Computed values

[RPBE] cubic GeSe: mean atomic volume = 23.4 A^3/atom [lab value: GeSe (Pnma): volume = 22.57 Å³/atom (diffraction)]
[LDA] CdIn2Se2Te2 [C2], +1.5% uniaxial strain along [100]: mean atomic volume = 30.6 A^3/atom
[PET-OMat-S (machine-learned potential)] wurtzite CdTe [P6_3mc], +1% biaxial strain in the (0001) plane: mean atomic volume = 36.9 A^3/atom [lab value: unstrained CdTe (F-43m): volume = 34.01 Å³/atom (diffraction)]
[GGA-PBE] LiAuCu [Imma]: mean atomic volume = 16.6 A^3/atom
[PET-OMat-S (machine-learned potential)] cubic LaCoO3 [Pm-3m], at 3 GPa: mean atomic volume = 11.1 A^3/atom [lab value: LaCoO3 (Pm-3m) at ambient pressure: volume = 11.15 Å³/atom (diffraction)]
[GGA-PBE] SrSn2Si2 [P-3m1], +0.75% uniaxial strain along [0001]: mean atomic volume = 27.5 A^3/atom
[CHGNet 0.3.0 (machine-learned potential)] MgO [Fm-3m]: mean atomic volume = 9.6 A^3/atom [lab value: volume = 9.44 Å³/atom (diffraction)]
[PET-OMAD-S (machine-learned potential)] SnGeSi [P-3m1], -1.5% uniaxial strain along [11-20]: mean atomic volume = 25.2 A^3/atom